Simulation summary

Within HSE06 hybrid DFT, rhombohedral IrO₂H (space group R-3m, no. 166) is found to have a computed band gap of 3.3 eV.
rhombohedral TiHfPt₂Ba₄O₁₂ (space group R-3m, no. 166) was studied in r2SCAN+rVV10, where its computed band gap equals 1.7 eV.
monoclinic ThTl₂I₆ (space group C2/c, no. 15) was studied in r2SCAN+rVV10, where its computed band gap equals 2.4 eV.
CsPbF3 (space group Pnma) was studied in HSE06 hybrid DFT, where its computed band gap equals 4.2 eV.
Sc2Th3N6 (space group R-3c) was studied in r2SCAN meta-GGA, where its computed band gap equals 1.8 eV.
trigonal ReSc₄Y₇N₁₂ (space group P3m1, no. 156) was studied in r2SCANh, where its computed band gap equals 0.0 eV.
orthorhombic Sn₂SeS (space group Pmc2₁, no. 26) was studied in G0W0 with spin-orbit coupling, where its computed band gap equals 1.1 eV.
Within DD-RSH-CAM with spin-orbit coupling, orthorhombic TaSrOF₅ (space group Pmmn, no. 59) is found to have a computed band gap of 8.6 eV.
monoclinic Al₄InN₅ (space group P2₁, no. 4) was studied in DD-RSH-CAM with spin-orbit coupling, where its computed band gap equals 4.9 eV. Experiment gives Al0.8In0.2N (alloy, P63mc) a band gap of 4.24 eV (film, along c, 300 K, spectroscopic ellipsometry).
tetragonal Hg₂CuPd₂ (space group I4/mmm, no. 139) was studied in r2SCAN meta-GGA, where its computed band gap equals 0.0 eV.
cubic SnMg₂₆Se₂₇ (space group F-43m, no. 216) was studied in TASK, where its computed band gap equals 2.7 eV.
monoclinic WAs₂O₇ (space group C2, no. 5) was studied in r2SCANh, where its computed band gap equals 3.3 eV.
LuHO (space group Pnma) was studied in r2SCAN meta-GGA, where its computed band gap equals 3.1 eV.
LuSc22MoSe24S24 (space group P1) was studied in HSE06 hybrid DFT, where its computed band gap equals 1.8 eV.
Within DFT (PBEsol), tetragonal V₇Sc₃C₈ (space group I4/m, no. 87) is found to have a computed band gap of 0.0 eV.
Within HSE06 hybrid DFT, tetragonal Ta₈AlCsSiTe₈ (space group P4, no. 75) (remark: without spin-orbit coupling) is found to have a computed band gap of 0.0 eV.
orthorhombic In₂BiO₂F₅ (space group Pnma, no. 62) was studied in G0W0 with spin-orbit coupling, where its computed band gap equals 4.0 eV.
monoclinic HfSc₂O₅ (space group C2/c, no. 15) was studied in HSE06 hybrid DFT, where its computed band gap equals 5.8 eV.
rhombohedral Si₂O₃Cl₂ (space group R-3, no. 148) was studied in HSE06 hybrid DFT, where its computed band gap equals 7.5 eV.
anti-CdCl2-type cesium oxide was studied in HSE06 hybrid DFT, where its computed band gap equals 2.3 eV. In experiments on it, the band gap is 2.0 eV (approximate).
Within r2SCAN+rVV10, rhombohedral AlGaS₃ (space group R3m, no. 160) is found to have a computed band gap of 2.6 eV.
Within HSE06 hybrid DFT, monoclinic AgTlSi₂O₆ (space group C2/c, no. 15) is found to have a computed band gap of 2.4 eV.
TlBi3In7SbS18 (space group Pm) was studied in HSE06+D3, where its computed band gap equals 2.3 eV.
Within DD-r2SCANH with spin-orbit coupling, monoclinic Ag₂BaSiSe₂S₂ (space group C2, no. 5) is found to have a computed band gap of 2.1 eV.